Computed values

Crystal & Space group & Method & net magnetic moment μ [μB per atom] & measured \\
\hline
chromium sulfide bromide & Pmmn, #59 & vdW-DF & 1.00 & saturation moment per atom = 0.9167 μB (orthorhombic layered van der Waals, single crystal, in a saturating field, magnetization) \\
manganese tetraborate & Pmn21, #31 & PBE+U & 0.42 & - \\